- rhombohedral YAlB2O6 in R-3: DFT (r2SCAN) shear modulus of elasticity 87 GPa, E 225 GPa
- Cs2W6Br3Cl11 in R3: DFT (r2SCAN) net magnetic moment μ 0.0 μB per atom
- tetragonal Sn2ThN in P4/nmm: r2SCAN+rVV10 ħω_p (largest principal component) 7.38 eV, range of the plasma energy ħω_p over all directions (highest minus lowest) 6.55 eV
- orthorhombic Ti6FeSbO16 in Pmmm: PBEsol+U, on the structure from r2SCAN+U high-frequency dielectric constant ε∞ 7.33
- Pb6Bi4SnTe11Se2 in P-1, temperature: 600, bands: hse06: Boltzmann transport at a constant relaxation time (r2SCAN's bands fitted to HSE06's, with spin-orbit coupling) thermopower of the undoped material at 600 K -243 μV/K
- rhombohedral Ta5TmB12 in R-3m: DFT (r2SCAN) formation enthalpy -0.7 eV atom⁻¹
- rhombohedral TaSc2RbO6 in R-3: PBE0 V/N 17 Å³/atom
- cubic TaRb2SbO6 in Fm-3m, temperature: 300: DFT (r2SCAN) c-axis κ_lat at 300 K from first-principles Boltzmann transport (r²SCAN) 15.39 W/mK
- rhombohedral ordered Al2Sn0.5Ge0.5Sb2 in R3m: r2SCAN+rVV10 bulk modulus 57 GPa
- orthorhombic Al4Nb in Cmcm: DFT (r2SCAN) V/N 16 Å³/atom
- 4H-AlN in P63mc: r2SCAN+rVV10 formation enthalpy -1.7 eV atom⁻¹ [experiment: AlN (hexagonal, P63mc): formation enthalpy -318 kJ/mol (298 K)]
- tetragonal MgCu2GeTe4 in I-42m: perturbation theory (r2SCAN) optical dielectric constant (AMSET input) 12.4
- orthorhombic Sn3In3Li2 in Imm2, (101) facet: DFT (r2SCAN) E_surf 0.5 J/m²
- Li2MgTa2Nb2O8 in Pm, (001) surface: DFT (r2SCAN) E_surf 1.1 J/m²
- orthorhombic Mo3N2 in Fddd: vdW-DF-cx theoretical density 9.51 g/cm³, E_compound − E_competing phases 52 meV atom⁻¹, DOS(EF) 0.36 per eV per atom
- orthorhombic LaInO3 in Pnma, (001) surface: DFT (r2SCAN) E_surf 1.2 J/m²
- orthorhombic SnZnCs2Te4 in Fddd, temperature: 300: r2SCAN+rVV10 c-axis κ_lat at 300 K from first-principles Boltzmann transport (r²SCAN) 0.25 W/mK
- zinc blende AlSb: HSE06+D3 V/N 28 Å³/atom [experiment: volume 28.86 Å³/atom (diffraction)]
- LiY2Au6 in I4/mmm: DFT (r2SCAN) net magnetic moment μ 0.0 μB per atom
- tetragonal ZnAg2I4 in I-4: r2SCAN+rVV10 shear modulus of elasticity 7 GPa, E 19 GPa
- triclinic Co3Si4O10Cl2 in P-1: r2SCAN+U+rVV10 V/N 12 Å³/atom
- monoclinic ThCN in C2/m: DFT (r2SCAN) formation enthalpy -1.1 eV atom⁻¹
- hexagonal Zr4InN3 in P6_3/mmc: DFT (r2SCAN) formation enthalpy -1.6 eV atom⁻¹
- hexagonal Au2Ag3Rb in P6/mmm, (30-31) facet: DFT (r2SCAN) workfunction 3.5 eV